DFT results

When CsNb₂O₅(OH) [#9] is calculated with HSE06, on the structure from r²SCAN, of the electrons alone, at long wavelengths, the refractive index n (HSE06) is 1.979 and the birefringence at the HSE06 level is 0.040.
We ran r²SCAN on YCuTe2 [P3m1] and found that its ρ is 6.00 g/cc, its ΔE vs. competing phases is 31 meV/atom and its energy of cohesion is 4.20 eV per atom.
When CaHBr [P4/nmm] is calculated with r²SCAN+rVV10, the ρ is 3.47 g/cc, the ΔE vs. competing phases is -42 meV/atom and the energy of cohesion is 3.56 eV per atom. In experiments on CaHBr (P4/nmm), the density is 3.41 g/cm³ (PbFCl type).
We ran DD-r²SCANH on Ca₂B₂O₅ [#14] and found that its theoretical band gap is 8.65 eV.
When ThHfTe4I4 [C2] is calculated with r²SCAN+rVV10, the net magnetization is 0.00 μB/atom.
We ran r²SCAN, of the electrons alone, at long wavelengths on ZnCl2 [P42/nmc] and found that its linear birefringence is 0.072 and its refractive index (RI) is 1.729. Experimentally, ZnCl2 (α, I-42d) has a refractive index of 1.713 (at 589 nm, higher of two principal indices).
We ran HSE06+D3 on BaAg2O2 [I41/amd] and found that its formation energy from the elements is -1.16 eV per atom.
We ran r²SCAN on LiTb₃SnTe₃ (lithium terbium tin telluride) [#221] (temperature: 300) and found that its thermopower of the undoped material at 300 K agreed on by both scattering models is -7 μV/K.
We ran r²SCAN on ScNiSn [F-43m] and found that its intrinsic resistivity at 300 K is 38.2 μΩ-cm.
We ran GW (G₀W₀@r²SCAN) on BaLa2ZnO5 [I4/mcm] and found that its theoretical band gap is 5.37 eV. In the lab, BaLa2ZnO5 (I4/mcm) shows an optical gap of 4.7 eV (roughly, from a Tauc plot for an indirect gap, at an unstated temperature, by diffuse reflectance, on a powder).
When corundum-type In2O3 [R-3c] is calculated with r²SCAN, the mean atomic volume is 12.8 Å³ per atom. Experimentally, it has a volume of 12.61 Å³/atom (diffraction).
When InMo₆S₈ Chevrel phase is calculated with r²SCAN+rVV10, the mean atomic volume is 18.2 Å³ per atom.
We ran r²SCAN on Na₄Li₂W₃O₁₂ (sodium lithium tungsten oxide) [#15] and found that its formation energy from the elements is -2.32 eV per atom.
We ran r²SCAN on HfS2 [R-3m] and found that its formation energy from the elements is -1.80 eV per atom.
We ran r²SCAN+rVV10 on AcAgO₂ (actinium silver oxide) [#166] and found that its static dielectric constant κ is 10.0.
When TiRh2 [Pnma] (wavelength: 633, thickness: 10) is calculated with r²SCAN, the lowest principal plasma energy is 2.10 eV, the reflectance R at λ = 633 nm is 57 %, the negative of the ratio of the real to the imaginary part of the permittivity at 633 nm is 0.00, the L* colour parameter is 80, the red–green coordinate a* is 1 and the color coordinate b* is -2.
When LiCuNb2O6 [R3] is calculated with an optimally tuned hybrid (PBE-based), the tuned SR EXX fraction is 27.6 % and the spatial spread of the Wannier orbital on which the hybrid functional is tuned is 2.08 Å².
We ran r²SCAN on ZrICl [#12] and found that its m*_DOS,h is 1.99 m₀, its energy separation to the next band at the valence band maximum is 0.42 eV, its minimum VB1–VB2 splitting over states near the VBM is 0.20 eV, its e–h directional contrast is 23.2 and its average effective mass of the heavier carrier is 1.32 m₀.
We ran r²SCAN on NaHg3 [P63/mmc] and found that its ρ is 10.61 g/cc, its ΔE vs. competing phases is -7 meV/atom, its energy of cohesion is 0.84 eV per atom and its D(EF) is 0.30 per eV per atom.
When ZrGeO₃ [#148] is calculated with rev-vdW-DF2, the mean atomic volume is 16.1 Å³ per atom.
We ran r²SCAN on TaPtTl intermetallic [#216] and found that its ρ is 15.61 g/cc, its ΔE vs. competing phases is 318 meV/atom and its energy of cohesion is 5.38 eV per atom.
When CdZnAs₄ (cadmium zinc arsenide) [#22] is calculated with HSE, the theoretical direct gap Eg^dir is 1.63 eV.
We ran r²SCAN on MgCoB (magnesium cobalt boride) [#62] (remark: the magnetic order is undecided) and found that its net magnetization is 0.00 μB/atom.
When LiTi₂Al₃ intermetallic [#65] is calculated with a learned potential, which relaxed it where DFT didn't, the equilibrium volume predicted by a machine-learned interatomic potential is 15.75 Å³ per atom, the formation energy (MLIP relaxation, no DFT) is -0.315 eV per atom and the ΔE_hull from MLFF-only structural relaxation is 34 meV/atom.